Calculated properties

Ti3Co3Cu2Al4 in C222 | GGA-PBEsol | cell length a: 5.014 Å | lattice parameter b: 8.096 Å | c-axis lattice parameter: 7.784 Å | volumetric mass density: 5.838 g/cm³ | mean nearest-neighbour (NN) spacing: 2.508 Å
PbSrHfSnO₆ in P4/mmm | GGA-PBEsol | cell length a: 4.097 Å | c-axis lattice parameter: 16.30 Å | volumetric mass density: 8.349 g/cm³ | mean nearest-neighbour (NN) spacing: 2.205 Å
HfNb₅N₆ in P6̄m2, uniaxial [112̄0] strain of -1.2% | GGA-PBEsol | cell length a: 2.978 Å | c-axis lattice parameter: 16.53 Å | volumetric mass density: 9.584 g/cm³ | mean nearest-neighbour (NN) spacing: 2.187 Å | shortest Nb–X distance (X in the first shell): 2.168 Å | maximum first-shell bond length around niobium: 2.209 Å
Li2V6TlO12 in P-3 | PBE+U | cell length a: 9.438 Å | c-axis lattice parameter: 2.913 Å
H₂SeO₃ in P1, under an applied pressure of 2 GPa | r2SCAN+D3(BJ) | cell length a: 4.220 Å | lattice parameter b: 5.047 Å | c-axis lattice parameter: 5.700 Å | volumetric mass density: 3.644 g/cm³ | mean nearest-neighbour (NN) spacing: 1.209 Å | shortest O–X distance (X in the first shell): 0.994 Å [experiment: H2SeO3 (P212121) at ambient pressure: density 3.004 g/cm³ (given as specific gravity)]
Ga₄PAs₂Sb in Amm2 | GGA-PBE | cell length a: 4.107 Å | lattice parameter b: 8.229 Å | c-axis lattice parameter: 11.62 Å | volumetric mass density: 4.918 g/cm³ | mean nearest-neighbour (NN) spacing: 2.464 Å | shortest Sb–X distance (X in the first shell): 2.590 Å
AuSbTe₂ in R3m, biaxially strained by -1% in the (0001) plane | GGA-PBE | cell length a: 4.190 Å | c-axis lattice parameter: 21.82 Å | volumetric mass density: 8.617 g/cm³ | mean nearest-neighbour (NN) spacing: 2.903 Å | shortest Te–X distance (X in the first shell): 2.811 Å | maximum first-shell bond length around tellurium: 3.352 Å
CoNi₄Si₁₀ in R3̄m | GGA-PBEsol | cell length a: 3.792 Å | c-axis lattice parameter: 46.45 Å | volumetric mass density: 4.948 g/cm³ | mean nearest-neighbour (NN) spacing: 2.303 Å | shortest Si–X distance (X in the first shell): 2.264 Å | maximum first-shell bond length around silicon: 2.675 Å
Nb₂AlC MAX phase, under an applied pressure of 3 GPa | GGA-PBE | cell length a: 3.100 Å | c-axis lattice parameter: 13.87 Å | volumetric mass density: 6.471 g/cm³ | mean nearest-neighbour (NN) spacing: 2.348 Å [experiment: Nb2AlC (P63/mmc) at ambient pressure: a = 3.106 Å (powder, X-ray diffraction), density 6.34 g/cm³ (polycrystal)]
La2AlAs3 in P-6m2, at 2 GPa | GGA-PBEsol | cell length a: 4.036 Å | c-axis lattice parameter: 10.50 Å | volumetric mass density: 5.936 g/cm³ | mean nearest-neighbour (NN) spacing: 2.875 Å | shortest La–X distance (X in the first shell): 2.986 Å | maximum first-shell bond length around lanthanum: 3.335 Å
Rb4Fe3ZnF12 in R-3m | PBE+U | cell length a: 6.124 Å | c-axis lattice parameter: 29.65 Å
Mn2SSe in R-3m, +4.5% biaxial strain in the (0001) plane | GGA-PBEsol | cell length a: 3.823 Å | c-axis lattice parameter: 16.97 Å | volumetric mass density: 5.124 g/cm³ | mean nearest-neighbour (NN) spacing: 2.586 Å | shortest Mn–X distance (X in the first shell): 2.547 Å | maximum first-shell bond length around manganese: 2.701 Å
RuCoNiSi₆ in P3m1, uniaxial [0001] strain of -0.75% | GGA-PBE | cell length a: 3.849 Å | c-axis lattice parameter: 9.620 Å | volumetric mass density: 5.210 g/cm³ | mean nearest-neighbour (NN) spacing: 2.331 Å | shortest Ru–X distance (X in the first shell): 2.401 Å | maximum first-shell bond length around ruthenium: 2.512 Å
Hf3Mo2WC3N3 in P31m | GGA-PBEsol | cell length a: 5.144 Å | c-axis lattice parameter: 5.736 Å | volumetric mass density: 12.50 g/cm³ | mean nearest-neighbour (NN) spacing: 2.196 Å | shortest W–X distance (X in the first shell): 2.152 Å | maximum first-shell bond length around tungsten: 2.179 Å
Mg2CdZn2O5 in R3m, -3% uniaxial strain along [0001] | r²SCAN | cell length a: 3.308 Å | c-axis lattice parameter: 39.58 Å | volumetric mass density: 4.939 g/cm³ | mean nearest-neighbour (NN) spacing: 1.968 Å | shortest O–X distance (X in the first shell): 1.935 Å | maximum first-shell bond length around oxygen: 2.197 Å
elemental gallium-I, uniaxial [010] strain of -1% | GGA-PBEsol | cell length a: 4.565 Å | lattice parameter b: 7.556 Å | c-axis lattice parameter: 4.484 Å | volumetric mass density: 5.988 g/cm³ | mean nearest-neighbour (NN) spacing: 2.484 Å | shortest Ga–X distance (X in the first shell): 2.484 Å [experiment: Ga (A11, Cmce): a = 4.52 Å (293 K, on the paper's own axes); unstrained Ga (complex, Cmce): density 5.91 g/cm³ (298 K)]
L10 NiFe | GGA-PBE | cell length a: 2.515 Å | c-axis lattice parameter: 3.575 Å | volumetric mass density: 8.409 g/cm³ | mean nearest-neighbour (NN) spacing: 2.515 Å | shortest Ni–X distance (X in the first shell): 2.515 Å | maximum first-shell bond length around nickel: 2.522 Å [experiment: a = 2.533, c = 3.582 Å (diffraction); NiFe (tetrataenite, P4/mmm): density 8.275 g/cm³ (calculated from cell)]
Pb2TiSnO6 in I4mm | GGA-PBEsol | cell length a: 5.657 Å | c-axis lattice parameter: 8.085 Å | volumetric mass density: 8.689 g/cm³ | mean nearest-neighbour (NN) spacing: 2.076 Å
MgPbZnS₃ in Imm2, under an applied pressure of 2 GPa | GGA-PBE | cell length a: 3.752 Å | lattice parameter b: 5.627 Å | c-axis lattice parameter: 11.47 Å | volumetric mass density: 5.389 g/cm³ | mean nearest-neighbour (NN) spacing: 2.567 Å | shortest Mg–X distance (X in the first shell): 2.538 Å
Sr₃Ir₂O₇ in Ccce, uniaxial [100] strain of +2% | r²SCAN | cell length a: 5.612 Å | lattice parameter b: 20.88 Å | c-axis lattice parameter: 5.447 Å | volumetric mass density: 7.902 g/cm³ | mean nearest-neighbour (NN) spacing: 2.121 Å | shortest O–X distance (X in the first shell): 2.006 Å [experiment: Sr3Ir2O7 (orthorhombic Ruddlesden-Popper n=2, Bbeb, Ccce): a = 5.511, b = 5.512, c = 20.883 Å (single crystal, 295 K, Bbeb setting, synchrotron single-crystal x-ray diffraction, on the paper's own axes)]
WMo₃Te₈ in Imm2 | rev-vdW-DF2 | cell length a: 3.535 Å | lattice parameter b: 28.14 Å | c-axis lattice parameter: 6.123 Å | volumetric mass density: 8.139 g/cm³ | mean nearest-neighbour (NN) spacing: 2.732 Å | shortest W–X distance (X in the first shell): 2.733 Å
Hf2Ni2Sn in P4/mbm | GGA-PBE | cell length a: 7.075 Å | c-axis lattice parameter: 3.396 Å | volumetric mass density: 11.59 g/cm³ | mean nearest-neighbour (NN) spacing: 2.640 Å
TiSn3S8 in R-3m, +1% uniaxial strain along [1-100] | r²SCAN | cell length a: 7.421 Å | c-axis lattice parameter: 17.46 Å | volumetric mass density: 3.977 g/cm³ | mean nearest-neighbour (NN) spacing: 2.511 Å | shortest Sn–X distance (X in the first shell): 2.567 Å | maximum first-shell bond length around tin: 2.582 Å
HfTaNbN₃ in Imm2 | GGA-PBEsol | cell length a: 3.108 Å | lattice parameter b: 4.394 Å | c-axis lattice parameter: 9.497 Å | volumetric mass density: 12.66 g/cm³ | mean nearest-neighbour (NN) spacing: 2.181 Å | shortest Hf–X distance (X in the first shell): 2.166 Å